DFT (r2SCAN) run on Li5AgO2S (P4/mmm), -0.75% uniaxial strain along [100] finished: calculated band gap = 2.81 eV
DFT (LDA) run on TaYO4 (P-4m2) finished: calculated minimum direct band gap = 2.716 eV [observed: TaYO4 (C2/c): band gap 5.0 eV (transmittance)]
PET-OMat-S (machine-learned potential) run on ordered Mg0.5Zn0.5O (P3m1) finished: volume = 12.3 Å^3/atom
DFT-PBE run on Fe2BiSbO6 (Cm), -1% equibiaxial strain in (100) finished: largest local spin magnetic moment μ_spin = 3.918 μ_B, strain energy Es = 1.501 meV/atom, half-trace of the in-plane stress tensor (compression negative) = -1.372 GPa
DFT (r2SCAN) run on ordered Ge0.75Si0.25O2 (C2), -1% equibiaxial strain in (001) finished: me* = 0.49 m0
rVV10 run on MoWTe4 (P-6m2) (remark: without LO-TO splitting) finished: top zone-centre optical mode = 271 1/cm
DFT-PBEsol run on Cu2Ir (P-3m1) finished: E_f = 0.07 eV atom⁻¹
DFT-PBEsol run on NiTiGeSi (Pm) finished: shortest center-to-vertex distance in the Si coordination polyhedron = 2.328 Å, maximum first-shell Si–neighbour separation r_max = 2.892 Å
DFT-PBE run on TaW2Mo2C5 (P3m1), P3m1 order with 17% unlike pairs (remark: doubtful: it includes the strain energy of another functional's geometry) finished: E_f = -0.20 eV atom⁻¹
DFT (LDA) run on Si5C3Ge2 (I-4m2) (remark: doubtful: it includes the strain energy of another functional's geometry) finished: E_f = 0.21 eV atom⁻¹
DFT-PBE run on Al3InN2As2 (P3m1), P3m1 order with 33% unlike pairs finished: unit-cell parameter a = 3.692 Å, lattice parameter c = 12.13 Å, density = 4.332 g/cm3, avg. NN distance rNN = 2.092 Å
SevenNet-l3i5 (machine-learned potential) run on Sn4Cu4NiAu3 (Amm2) finished: Voigt–Reuss–Hill shear modulus = 19.09 GPa, Hill Young's modulus EH = 53.78 GPa, polycrystalline Poisson's ratio ν (Hill average) = 0.408, longitudinal wave speed cL in a polycrystal = 3.409 km/s, transverse sound velocity vt of the polycrystalline aggregate = 1.341 km/s, ΘD (elastic) = 172.8 K
DFT-PBE run on Al2InAs3 (P3m1), at the lattice parameters of InAl2P3 finished: orientationally averaged effective hole mass (harmonic average) = 0.222 m0
PBE+D3(BJ) run on mitrofanovite Pt3Te4 (R-3m), +2% biaxial strain in the (0001) plane finished: (0001) out-of-plane strain = -2.256 %
MEAM (force field) run on L12 Ni3Mn (Pm-3m), +0.5% equibiaxial strain in (111) finished: strain energy Es = 0.563 meV/atom, half-trace of the in-plane stress tensor (compression negative) = 1.579 GPa
MACE-MPA-0 (machine-learned potential) run on NbSnGe2 (P-4m2) finished: volume = 27.7 Å^3/atom
DFT-PBEsol run on β-Co, ferromagnetic (001) planes stacked antiferromagnetically (remark: doubtful) finished: energy relative to the ferromagnetically initialized state = 129.5 meV per Co atom
DFT-PBE run on θ-CuGa2 (P4/mmm), at the lattice parameters of Al2Cu finished: density of states N(E) averaged over approximately EF ± 0.2 eV = 0.337 states/eV per atom
DFT-PBEsol run on LaYSc2O6 (I-42m) finished: density = 5.471 g/cm3, avg. NN distance rNN = 2.117 Å, unit-cell parameter a = 5.597 Å, lattice parameter c = 8.017 Å, Sc-site bond length averaged over the 6 nearest neighbours = 2.057 Å
SCAN run on Ti4CoAl7 (Imm2), -3% biaxial strain in the (001) plane finished: density of states N(E) averaged over approximately EF ± 0.4 eV = 0.531 states/eV per atom
HSE06@PBE run on Pb2BiNbO6 (Pmm2) finished: calculated band gap = 2.40 eV
GFN1-xTB (tight binding) run on ordered Si0.5Ge0.5 (Pm), -1% strain applied along the [001] axis finished: volume = 23.0 Å^3/atom
LAK run on NbTa6C7 (R-3m) finished: density of states N(E) averaged over approximately EF ± 0.4 eV = 0.303 states/eV per atom
PBE+D3(BJ) run on Ta2NiP3F3 (Cm) finished: calculated band gap = 0.18 eV
rev-vdW-DF2 run on MoTaSe3Te (P3m1) finished: volume = 22.5 Å^3/atom
MS2 run on cubic perovskite TiPbO3, starting symmetry: Pmmm finished: calculated band gap = 1.87 eV
LDA (VWN) run on PtSeTe, two-dimensional (2D) nanosheet, in-plane strain: -0.5%, biaxial finished: density of states N(E) averaged over approximately EF ± 0.2 eV = 0.310 states/eV per atom
DFT-PBEsol run on ScBCO, two-dimensional (2D) nanosheet finished: avg. NN distance rNN = 1.822 Å, vertical height h between the lowest and highest atoms = 3.061 Å, unit-cell parameter a = 2.987 Å, Sc-site bond length averaged over the 4 nearest neighbours = 1.987 Å
DFT-PBE run on PtFeLaGe2 (I-4m2) finished: volume = 19.1 Å^3/atom
DFT-PBEsol run on Ni3Pd3FeMn (P-4m2), +1% equibiaxial strain in (001) finished: density of states N(E) averaged over approximately EF ± 0.2 eV = 0.685 states/eV per atom, degree of spin polarisation around EF = -40.75 %, largest local spin magnetic moment μ_spin = 3.698 μ_B, strain energy Es = 1.725 meV/atom, half-trace of the in-plane stress tensor (compression negative) = 2.283 GPa
SevenNet-0 (machine-learned potential) run on Ga3Al5N8 (P3m1), P3m1 order with 38% unlike pairs finished: volume = 11.0 Å^3/atom
rev-vdW-DF2 run on WSeTe, sheet finished: orientationally averaged effective hole mass (harmonic average) = 0.527 m0